Calculated properties

formula & space group & case & functional & result & experimental value \\
\hline
TiSi2-type RuAl$_2$ & - & - & HSE & unit-cell edge length a 4.692 angstrom; b lattice parameter 7.966 angstrom; unit cell dimension c 8.749 angstrom; crystal density 6.298 g/cm^3; average nearest-neighbour interatomic distance 2.560 angstrom; shortest bond length from Al to its first coordination sphere 2.560 angstrom & a = 8.011, b = 4.716, c = 8.788 Å (orthorhombic TiSi2 type, ceramic, powder XRD, on the paper's own axes), density 6.206 g/cm³ (X-ray) \\
VRh & Cmmm & +1.6% uniaxial strain along [001] & SevenNet-l3i5 (machine-learned potential) & strain energy 1.543 meV atom⁻¹; uniaxial tensile stress (negative in compression) 2.168 GPa & - \\
TiRhPtIn & I$\bar{4}$m2 & - & PET-OMat-S (machine-learned potential) & bulk elastic modulus 169 GPa & - \\
Au2Ga2Se3S & Pm & - & HSE06+D3 & calculated bandgap 1.7 eV & - \\